Simulation summary

In₃GaSe₄ (P3m1), with -2% equibiaxial strain applied parallel to (0001)
functional: PBE+D3(BJ)
lattice parameter along the a axis: 3.883 Å
lattice parameter c: 16.73 Å

MgZn₂O₃ (P6₃mc), Mn-on-Zn substitution (site 2 of 2), sublattice concentration 1/12
functional: PBE
lattice parameter along the a axis: 3.299 Å
lattice parameter c: 15.76 Å
mean distance between the dopant and its 4 nearest neighbours: 2.054 Å
change in average atomic volume: 0.463 %

WSeS (C2/m), As substituting for S (site 1 of 2), 1 in 8
functional: PBE+D3(BJ)
lattice parameter along the a axis: 25.34 Å
length of lattice vector b: 3.234 Å
lattice parameter c: 5.590 Å
mean distance between the dopant and its 3 nearest neighbours: 2.525 Å
change in average atomic volume: -0.134 %

TiNbSi₄ (F222)
functional: PBEsol
lattice parameter along the a axis: 4.783 Å
length of lattice vector b: 8.258 Å
lattice parameter c: 8.567 Å

Hf3ZrO8 (P-42m)
functional: r2SCAN
lattice parameter along the a axis: 5.067 Å
lattice parameter c: 5.210 Å

Mg₂Pb₃SnS₆ (P3m1)
functional: PBE
lattice parameter along the a axis: 4.030 Å
lattice parameter c: 20.16 Å

RhNiAs (P4/nmm)
functional: PBEsol
lattice parameter along the a axis: 3.558 Å
lattice parameter c: 6.112 Å
theoretical density: 10.15 g/cm³
average nearest-neighbour interatomic distance: 2.356 Å
minimum nearest-neighbour distance: 2.353 Å
measured: a = 3.55, c = 6.157 Å (powder X-ray diffraction), density = 10.09 g/cm³ (zaccariniite)

TiMoN₂ (C2/m), W-on-Mo substitution (site 3 of 3), sublattice concentration 1/8
functional: PBEsol
lattice parameter along the a axis: 9.809 Å
length of lattice vector b: 5.658 Å
lattice parameter c: 5.543 Å
mean distance between the dopant and its 6 nearest neighbours: 2.124 Å
change in average atomic volume: 0.085 %

Ga5As4Sb (R3m)
functional: PBE
lattice parameter along the a axis: 4.134 Å
lattice parameter c: 50.65 Å
theoretical density: 5.118 g/cm³
average nearest-neighbour interatomic distance: 2.504 Å
minimum nearest-neighbour distance: 2.479 Å

Pb₂F₂ClBr (P4mm)
functional: PBEsol
lattice parameter along the a axis: 4.097 Å
lattice parameter c: 7.450 Å

Bi₂Sb₂Se₃STe₂ (Pm)
functional: PBE+D3(BJ)
lattice parameter along the a axis: 7.173 Å
length of lattice vector b: 4.140 Å
lattice parameter c: 9.851 Å
theoretical density: 6.934 g/cm³
average nearest-neighbour interatomic distance: 2.846 Å
β (conventional cell): 103.9 degrees

SnCSi (P3m1)
functional: PBEsol
lattice parameter along the a axis: 3.640 Å
lattice parameter c: 8.998 Å
theoretical density: 5.107 g/cm³
average nearest-neighbour interatomic distance: 2.110 Å
minimum nearest-neighbour distance: 1.896 Å